According to DFT-HSE06, BaAu2GeS4 in I222 has a computed band gap of 1.72 eV.
At the DFT-HSE06 level, LaBeB3O7 in Pc shows a computed band gap of 7.31 eV.
According to DFT-HSE06, K2MgNb4O8 in R-3m has a computed band gap of 2.15 eV.
According to G0W0 with spin-orbit coupling, BaNb2O6 in R3m has a computed band gap of 3.66 eV. Experimentally, BaNb2O6 (C2221) has a band gap of 3.84 eV (powder, diffuse reflectance).
According to DFT-r2SCAN, KNa2AlF6 in R3 has a computed band gap of 7.74 eV.
At the r²SCAN+rVV10 level, Ti2Nb2Te in P4/nmm shows a computed band gap of 0.00 eV.
According to DFT-r2SCAN, KSrBiTeO6 in P2_1 has a computed band gap of 2.31 eV.
At the DFT-HSE06 level, CdBe4Te5 in I-4 shows a computed band gap of 2.86 eV.
According to DFT-r2SCAN, Pt6AsTe3 in R3m has a computed band gap of 0.00 eV.
According to DFT-HSE06, RbAu in F-43m has a computed band gap of 3.37 eV.
According to DFT-r2SCAN, CaNb2O6 in P-3 has a computed band gap of 4.30 eV.
At the QSGW level, B3O2F5 in P2_1 shows a computed band gap of 15.21 eV.
At the r²SCAN+rVV10 level, Pt8Te in I4/mmm shows a computed band gap of 0.00 eV.
At the DFT-HSE06 level, K2Ge2O3 in I213 shows a computed band gap of 2.47 eV.
According to r²SCAN+U, WSiO4 in I4_1/amd has a computed band gap of 1.19 eV.
According to rev-vdW-DF2, InHfS2 in P6_3/mmc has a computed band gap of 0.00 eV.
At the DFT-r2SCAN level, Fe6Co in R-3m shows a computed band gap of 0.00 eV.
At the DFT-HSE06 level, NaAg3Ti2Se6 in Cm shows a computed band gap of 1.05 eV.
According to DFT-HSE06, β-SO3 has a computed band gap of 7.09 eV.
At the DFT-HSE06 level, Al2Ge4O11 in P-1 shows a computed band gap of 4.24 eV.
According to r²SCAN+U, Cs4FeWO8 in P2_1/m has a computed band gap of 2.29 eV.
At the DFT-HSE06 level, Ca6CBi2 in P4/mmm shows a computed band gap of 0.55 eV.
According to DFT-HSE06, Cs2Li2HfO4 in Cmce has a computed band gap of 4.69 eV.
According to DFT-HSE06, Rb2MgI4 in P21/m has a computed band gap of 4.62 eV.